Simulation summary

PBE gives Nb₄Ta₃ZrN₈ (space group No. 156) (+1% (0001) biaxial strain) a density of states within about 0.4 eV of the Fermi energy of 0.250 states/eV per atom, an E_strained − E_unstrained of 4.480 meV/atom and an average in-plane stress (σxx + σyy)/2 (tensile > 0) of 6.756 GPa.
HSE06@PBE predicts that AuSbW₂O₈ (space group No. 3) has a computed E_gap of 2.37 eV.
SevenNet-l3i5 (machine-learned potential) gives CrMo₂Hf₃N₆ (space group No. 156) (-1% uniaxial strain parallel to [112̄0]) (remark: not the ground state) an E_strained − E_unstrained of 0.887 meV/atom and a uniaxial stress σ (positive in tension) of -2.650 GPa.
PBE gives Li2BiNbO6 (space group R3) a computed E_gap of 1.54 eV.
PET-MAD-S 1.6 (machine-learned potential) predicts that Zn₅STe₄ (space group No. 160) has an isotropic shear modulus μ (Hill approximation) of 25.49 GPa, a Young's modulus E in the Hill approximation of 65.50 GPa, a C11 of 88.52 GPa, a C12 of 33.09 GPa, a C13 of 28.55 GPa and a C33 of 99.08 GPa.
r2SCAN gives GeZrO₄ (space group No. 115) (remark: doubtful: it includes the strain energy of another functional's geometry) an enthalpy of formation of -2.54 eV/atom.
PBE predicts that a 2D form of CdCl₂ (cadmium chloride) has a lowest zone-center optical phonon frequency (negative if imaginary) of 118.2 cm-1.
GW (G0W0@PBE) predicts that Ge₂HfSiN₄O₂ (space group No. 1) has a computed E_gap of 4.64 eV.
PBE predicts that AlB₅N₆ (space group No. 38) (at 4 GPa) has a computed min. direct gap of 2.738 eV.
r²SCAN+rVV10 predicts that Al₄CdZnSe₈ (space group No. 5) (remark: doubtful: it includes the strain energy of another functional's geometry) has an enthalpy of formation of -0.96 eV/atom.
PET-OMat-S (machine-learned potential) predicts that AlW₃C₂ (space group No. 194) has an isotropic shear modulus μ (Hill approximation) of 100.8 GPa, a Young's modulus E in the Hill approximation of 264.2 GPa, a C11 of 357.6 GPa, a C12 of 140.2 GPa, a C13 of 192.1 GPa and a C33 of 326.7 GPa.
Experimentally, unstrained BiFeO3 (rhombohedrally distorted perovskite, R3c) has an ordered moment of 4.11 μB (single crystal, for Fe). HSE06 gives rhombohedral bismuth ferrite (space group No. 161) (+0.75% (0001) biaxial strain) a computed min. direct gap of 3.284 eV and a largest local magnetic moment (spin contribution) of 4.121 μB.
AM05 predicts that zinc-blende SiGe has a V/N of 21.2 A^3/atom.
PBE gives NaI (space group Fm-3m) a hole effective mass (harmonic mean over directions) of 0.812 m0.
In experiments on SiC (R3m), a = 3.08, c = 68 Å (27R) and the density is 3.21 g/cm³ (27R). PBEsol gives 27R-silicon carbide a cell length a of 3.078 Å, a cell length c of 67.98 Å, a mass per unit volume of 3.223 g/cm³, a mean nearest-neighbour distance of 1.884 Å and a shortest distance between silicon and a neighbouring atom of 1.883 Å.
PBEsol predicts that AlMgPO₅ (space group No. 14) (shear strain of +1.12% between the [010] and [001] directions) has a lowest zone-center optical phonon frequency (negative if imaginary) of 81.42 cm-1.
PBE gives HfVRe (space group Imma) a density of states within about 0.2 eV of the Fermi energy of 0.499 states/eV per atom.
Measurements on unstrained TiO2 (anatase, I41/amd) find a smallest direct gap of 3.98 eV (experiment quoted from earlier work). LDA gives TiO2 (space group P3121) (+1.6% uniaxial strain along [1-100]) a computed min. direct gap of 3.439 eV.
HSE06@PBE gives a 2D form of Sb₄S₃SeTe₂ a computed min. direct gap of 1.420 eV.
PBE+D3(BJ) predicts that Ta₂InBiSe₈ (space group No. 3) (at 1 GPa) has a V/N of 24.1 A^3/atom.
LDA gives AlBP₂ (space group No. 12) an enthalpy of formation of -0.06 eV/atom.
PBEsol predicts that Sn₄AuIn₄Cu (space group No. 5) has a shortest Au nearest-neighbour distance of 2.812 Å and a distance from Au to its farthest first-shell neighbor of 2.898 Å.
MACE-MPA-0 (machine-learned potential) predicts that Nb₇TaC₄N₄ (space group No. 5) has an enthalpy of formation of -0.61 eV/atom.
Experiment gives unstrained Ni3TeO6 (trigonal (rhombohedral lattice), corundum-related, R3) a = 5.11, c = 13.74 Å (300 K, hexagonal setting, X-ray diffraction). r2SCAN gives Ni3TeO6 (space group R3) (-3% biaxial strain in the (0001) plane) a cell length a of 4.944 Å, a cell length c of 14.16 Å, a mass per unit volume of 6.644 g/cm³, a mean nearest-neighbour distance of 1.950 Å, a shortest Te nearest-neighbour distance of 1.912 Å and a distance from Te to its farthest first-shell neighbor of 1.962 Å.